At the isotropic Eliashberg theory in r2SCAN level, Na2PtH5 [P4/mmm] shows a superconducting temperature by isotropic Eliashberg theory of 0.0 K. At the GGA-PBEsol level, LiNiGa2 [Fm-3m] shows a resistivity at 300 K of a square wire 8 nm wide of 16.5 μΩ cm. At the r²SCAN level, As2 Ge1 Ru3 Y3 [P-62m] shows an energy of formation of -1.01 eV per atom. At the the Bethe-Salpeter equation (on r2SCAN's bands) level, K2S2O7 [C2/c] (gap: G0W0) shows a binding energy of the lowest singlet exciton by the Bethe-Salpeter equation of 2.243 eV, a height of the first bright exciton above the lowest singlet of 1141 meV, a separation of the lowest singlet from the first that isn't dark of 509 meV, a total oscillator strength of the first bright exciton of 0.26 per nm³, a best-polarised oscillator strength of the first bright exciton of 0.8 per nm³ and a height of the lowest singlet exciton above the lowest triplet of 203.6 meV. At the r2SCAN+rVV10 level, Cs6HgSe4 [P63mc] shows a lowest optical vibration at Γ of 30 cm⁻¹, a highest vibration at Γ, with the longitudinal shift of 149 cm⁻¹ and a mean frequency of the polar vibrations of 85 cm⁻¹. According to r²SCAN, B1 F4 Li1 [Cmcm] has a calculated least direct gap of 9.82 eV. At the Boltzmann equation in PET-MAD, on a structure that the potential relaxed and DFT didn't level, Ba1 Cd2 P2 [P-3m1] (temperature: 300) shows a mean lattice thermal conductivity at 300 K by the Boltzmann equation in a learned potential of 5.47 W/(m K), a lattice thermal conductivity in its best direction at 300 K by the Boltzmann equation in a learned potential of 5.91 W/(m K), a lattice thermal conductivity in its worst direction at 300 K by the Boltzmann equation in a learned potential of 4.58 W/(m K), a ratio of the best direction's lattice thermal conductivity to the worst's at 300 K by the Boltzmann equation in a learned potential of 1.29, a mean lattice thermal conductivity with one isotope of each element at 300 K by the Boltzmann equation in a learned potential of 5.70 W/(m K) and a mean width of the phonons, as a share of their frequency, at 300 K by the Boltzmann equation in a learned potential of 1.2 %. At the r2SCAN+rVV10 level, Hg5 K2 Se6 [P1] shows a calculated band gap of 0.98 eV. At the r2SCAN, of the electrons alone, at long wavelengths level, Ca3 O12 Sc2 Ti3 [R3] shows a refractive index of 2.129 and a birefringence of 0.160. According to r2SCAN+rVV10, O6 Rb1 Sc1 Sn2 [C2/m] has an energy of formation of -2.42 eV per atom. According to r²SCAN, As1 Pd1 Zn1 [F-43m] has a volume of 17.4 Å³ per atom. At the r2SCAN+rVV10 level, Ba1 Bi1 Hg2 [Fm-3m] shows a volume of 30.4 Å³ per atom. According to HSE, Br1 H1 N2 Sr4 [R-3m] has an energy of formation of -0.98 eV per atom. At the GGA-PBEsol level, Ge1 Li2 O6 W1 [R3] shows a static permittivity of 33.8. According to HSE, hexagonal LaCl3 [P63/m] has a calculated band gap of 5.78 eV. When it is measured, the band gap is 7.0 eV. According to HSE, B1 S1 [P-3m1] has a calculated least direct gap of 4.32 eV.